Nb3WO8 in C222 | DFT (LDA) | volume 11 Å³/atom
PtCuAl4 in P4/mmm, no. 123 | DFT-PBEsol | volume 16 Å³/atom
Mg4GaBi in R-3m, no. 166 | PET-MAD-S 1.6 (machine-learned potential) | volume 25 Å³/atom
Cd3Zn2S5 in Cm, no. 8 | DFT-PBE | volume 23 Å³/atom
ZrHfGeSiO8 in Pmmm | DFT-PBE | volume 11 Å³/atom
NbSi3C4 in R3m, no. 160 | DFT (r2SCAN) | volume 11 Å³/atom
AlGaAs2 in P4/mmm, no. 123 | r2SCAN+D3(BJ) | volume 18 Å³/atom
GaAlNP in P3m1, no. 156 | PET-MAD-S 1.6 (machine-learned potential) | volume 15 Å³/atom
MgPt2Al in P21, no. 4 | DFT-PBEsol | volume 15 Å³/atom
VCoNiSi3 in R3m, no. 160 | DFT-PBEsol | volume 13 Å³/atom
Cd4TeS3 in P-43m, no. 215 | PET-MAD-S 1.6 (machine-learned potential) | volume 28 Å³/atom
ZnHgB4C2Si2 in Pm, no. 6 | PET-MAD-S 1.6 (machine-learned potential) | volume 13 Å³/atom
MnFe3 in Cmmm, no. 65 | MEAM (force field) | volume 12 Å³/atom
SnSi3 in C2/m, no. 12 | DFT (r2SCAN) | volume 23 Å³/atom
potassium yttrium tetrafluoride in R-3m, no. 166 | DFT-PBEsol | volume 16 Å³/atom; vs experiment: KYF4 (P32): volume = 16.39 Å³/atom (293 K, diffraction)
Fe2GeSi in P21, no. 4 | DFT-PBE | volume 12 Å³/atom
Mg4SiGe in P4/mmm, no. 123 | DFT-PBE | volume 22 Å³/atom
Zr2N in P42/mnm, no. 136 | DFT-PBEsol | volume 16 Å³/atom
PbSb2Te4 in R-3m, no. 166 | rev-vdW-DF2 | volume 33 Å³/atom
SnGeO4 in P21/c, no. 14 | rigid-ion Morse (force field) | volume 10 Å³/atom
NaLiBa5CaN2 in Amm2, no. 38 | PET-OMAD-S (machine-learned potential) | volume 38 Å³/atom
MgAg2La in Fm-3m | PET-OMAD-S (machine-learned potential) | volume 23 Å³/atom
SnBi2Se2S in Imm2, no. 44 | DFT-PBE | volume 27 Å³/atom
In2CTe in R3m, no. 160 | PET-MAD-S 1.6 (machine-learned potential) | volume 25 Å³/atom
Sb2AsS2 in C2/m, no. 12 | MACE-MPA-0 (machine-learned potential) (remark: doubtful: it relaxed to a cell whose proportions differ from the given one's by over 8%) | volume 27 Å³/atom; vs experiment: volume = 24.04 Å³/atom (diffraction)
WTa in Cmmm, no. 65 | DFT-PBEsol | volume 17 Å³/atom
VW2SiGe5 in Cm, no. 8 | DFT-PBE | volume 15 Å³/atom
1T-titanium ditelluride in P-3m1, no. 164 | PBE+D3(BJ) | volume 25 Å³/atom; vs experiment: volume = 26.76 Å³/atom (diffraction)
magnesium telluride in F-43m, no. 216 | RPBE | volume 36 Å³/atom; vs experiment: MgTe (P63mc): volume = 33.00 Å³/atom (diffraction)
CdHgTe2 in P-4m2, no. 115 | PBE+D4 | volume 35 Å³/atom
Cd3Hg3S3TeSe2 in P31m, no. 157 | Stillinger-Weber (force field) | volume 27 Å³/atom
Zn3GaAlN4 in Cc, no. 9 | DFT-PBEsol | volume 14 Å³/atom